Computed values

Ag<sub>2</sub>PNS<sub>4</sub> [Cm, monoclinic] by DFT (LDA) => E<sub>f</sub> 0.09 eV per atom
Cd<sub>6</sub>SeTe<sub>5</sub> [Cm, monoclinic], lattice parameters set to Hg<sub>6</sub>SeTe<sub>5</sub> values by DFT-PBEsol => ⟨d<sub>NN</sub>⟩ 2.752 Å, Cd-site bond length averaged over the 4 nearest neighbours 2.796 Å
beta-CuI [P6<sub>3</sub>mc, hexagonal] by GFN1-xTB (tight binding) => volume per atom 29.7 Å³ per atom; vs expt.: volume 28.51 Å³/atom (diffraction)
GeSiO<sub>4</sub> [C2, monoclinic], (001) in-plane biaxial strain of +1.5% by DFT-PBE => unit cell dimension a 5.246 Å, lattice constant b 8.934 Å, unit cell dimension c 8.499 Å, calculated density 2.749 g cm⁻³, ⟨d<sub>NN</sub>⟩ 1.665 Å, minimum first-shell distance around Ge 1.755 Å